DFT results

compound & space group & theory & V/N [Å³/atom] & measured \\
\hline
Y$_3$Rh$_2$Si$_3$ & Cmcm, no. 63 & r²SCAN & 19.1 & - \\
La$_3$IrO$_7$ & Cmcm, no. 63 & r2SCAN+rVV10 & 14.3 & - \\
BaBiO$_2$Br & Cmmm, no. 65 & r2SCAN+rVV10 & 23.1 & - \\
CuRhTe & P4/nmm, no. 129 & r2SCAN+rVV10 & 16.4 & - \\
ZrS & P4/nmm & GGA-PBE & 18.0 & volume 19.88 Å³/atom (diffraction) \\
LaMn$_3$Rh$_4$O$_{12}$ & Im$\bar{3}$, no. 204 & GGA-PBE & 10.8 & - \\
Li2LaReN4 & I-42m & GGA-PBE & 12.8 & - \\
EuTaWO6 & P4mm & r²SCAN & 13.4 & - \\